Simulation summary

## HfNbMnCo (F-43m), (110) surface, 8.7 Å film
TASK results
net spin moment: 0.67 μ_B/atom

## Cu3AgGa2Al2Te8 (C2)
DFT-PBEsol results
mean atomic volume: 27.6 Å^3/atom

## Mg6ZnIn2 (P-62m)
mBEEF results
remark: doubtful: it includes the strain energy of another functional's geometry
formation energy: -0.13 eV/atom

## Hg2Zn3Se2S2Te (Pm, no. 6)
DFT-r2SCAN results
mean separation ⟨d⟩ between selenium and its 4 closest neighbors: 2.576 Å
mean separation ⟨d⟩ between sulfur and its 4 closest neighbors: 2.486 Å

## magnesium rhodium silicide (Mg2Rh2Si) (P4/mbm, no. 127)
DFT-PBEsol results
lowest optical-branch frequency at the BZ center (negative for an imaginary mode): 109.6 cm-1

## TaNb2Al9 intermetallic (C2/m, no. 12), (1 0 0) surface, 12.8 Å thick
DFT-PBEsol results
workfunction: 4.17 eV

## IrGa2 intermetallic (P-62m, no. 189)
DFT-r2SCAN results
DOS within ~0.2 eV of E_F: 0.262 states/eV per atom

## zinc indium sulfide (Zn2In2S5) (R3m, no. 160), sheet, 2L
r2SCAN+D3(BJ) results
remark: doubtful
workfunction: 3.50 eV

## ordered AlAs0.4Sb0.6 (R3m, no. 160), As_Sb[0] (site 2 of 3), 40-site supercell
DFT-HSE06 results
theoretical largest eigenvalue gap in the neighborhood of the Fermi level: 1.287 eV
theoretical HOMO-LUMO energy gap ΔE_HL: 1.287 eV

## MgPd5Zn2 (I4/mmm), (100) surface, 10.2 Å film
PET-OMAD-S (machine-learned potential) results
surface formation energy: 1.53 J/m^2

## Hf6RuS (P-1)
DFT-r2SCAN results
mean atomic volume: 20.2 Å^3/atom

## In2Ga3P4Sb (Cm, no. 8)
DFT-r2SCAN results
lattice parameter a: 7.071 Å
cell length b: 4.084 Å
unit-cell parameter c: 16.88 Å

## ScAl2N3 (Cm), C substituting for N (site 2 of 6), 16.7% C
WC results
remark: doubtful
net spin magnetization integrated over the cell: 0.190 μ_B
maximum local spin moment: 0.068 μ_B

## CsK2CdF5 (Immm)
DD-r2SCANH results
theoretical largest eigenvalue gap in the neighborhood of the Fermi level: 9.832 eV
theoretical HOMO-LUMO energy gap ΔE_HL: 9.832 eV

## RhPtPd4 intermetallic (C2/m, no. 12), (0 0 1) surface, 12.6 Å thick
r2SCAN+SOC results
remark: doubtful: it includes the strain energy of another functional's geometry
surface formation energy: 2.19 J/m^2

## MgSn3O4 (C2/m), sheet, 1 layer
HSE06+D3 results
theoretical minimum direct energy gap: 3.130 eV

## yttrium nickel aluminum germanide (Y3NiAl3Ge2) (P-62m, no. 189), (10-10) surface, 17.9 Å thick
r2SCAN+rVV10 results
DOS within ~0.2 eV of E_F: 0.413 states/eV per atom

## α-Sr2VO4 (I4/mmm), Na substituting for Sr, 1 in 10
DFT-r2SCAN results
substitution energy: 2.73 eV

## monoclinic yttrium orthoniobate, Al_Nb, on 1 of 4 sublattice sites
BLYP results
theoretical largest eigenvalue gap in the neighborhood of the Fermi level: 3.211 eV
theoretical HOMO-LUMO energy gap ΔE_HL: 0.124 eV
measured: undoped YNbO4 (monoclinic fergusonite, C2/c): band gap = 4.56 eV (powder, 300 K, diffuse reflectance)

## strontium iron niobate (P21/c, no. 14)
DFT-PBEsol results
remark: not the ground state
lattice parameter a: 5.596 Å
cell length b: 5.584 Å
unit-cell parameter c: 9.674 Å

## SrAg2GeS4 (I222), Cu substituting for Ag, 1 in 8
DFT-HSE06 results
lattice parameter a: 6.736 Å
cell length b: 6.930 Å
unit-cell parameter c: 7.743 Å
mean dopant–neighbour distance over the 5 closest atoms: 2.614 Å
per-atom volume change ΔV/V_0: -1.220 %

## perovskite InCrO3, (1 0 0) surface, 5.4 Å thick
HISS results
remark: not the ground state
VBM depth below vacuum: 7.02 eV

## Ga4Al2NP5 (P3m1, no. 156), V_Ga[0] (site 1 of 4), 36-site supercell
DFT-r2SCAN results
maximum local spin moment: 0.407 μ_B

## VMnIr2 intermetallic (P4/mmm, no. 123), Ni_Ir, on 1 of 16 sublattice sites
DFT-r2SCAN results
remark: doubtful
lattice parameter a: 3.855 Å
unit-cell parameter c: 3.632 Å
mean dopant–neighbour distance over the 12 closest atoms: 2.651 Å
per-atom volume change ΔV/V_0: -0.661 %

## MoSi2-type OsAl2, (0 0 1) surface, 12.4 Å thick
WC results
theoretical energy band gap: 0.00 eV

## Hf4Ti2Si3Ge (Amm2, no. 38)
DFT-r2SCAN results
formation energy: -0.82 eV/atom

## Mn4GaC2As (P-6m2, no. 187), (11-20) surface, 4.4 Å thick
DFT (LDA) results
DOS within ~0.2 eV of E_F: 0.781 states/eV per atom
electron spin polarization in an energy window around E_F: -22.94 %
maximum local spin moment: 2.570 μ_B

## strontium platinum arsenide (SrPt2As2) (P21/c, no. 14), (0 1 0) surface, 6.7 Å thick
mBEEF results
workfunction: 4.09 eV

## YMn4Al8 intermetallic (I4/mmm, no. 139), Y_Al[0] (12-fold site), 26-site supercell, all Δμ = 0 relative to the elemental phases
TM results
remark: doubtful: it includes the strain energy of another functional's geometry
formation energy E_f: 2.86 eV

## gallium aluminum arsenide (GaAl2As3) (Pmn21, no. 31), (1 0 0) surface, 8.0 Å thick
DFT (LDA) results
electron affinity (EA): 4.19 eV

## lutetium iron germanide (LuFe4Ge2), (100) film, thickness ≈ 10 Å, Pb substituted for the outermost Ge
DFT-r2SCAN results
remark: doubtful
workfunction: 4.39 eV

## Ba2NiB2O6 (C2/m, no. 12), (0 1 0) surface, 7.9 Å thick
AM05 results
electron affinity (EA): 4.00 eV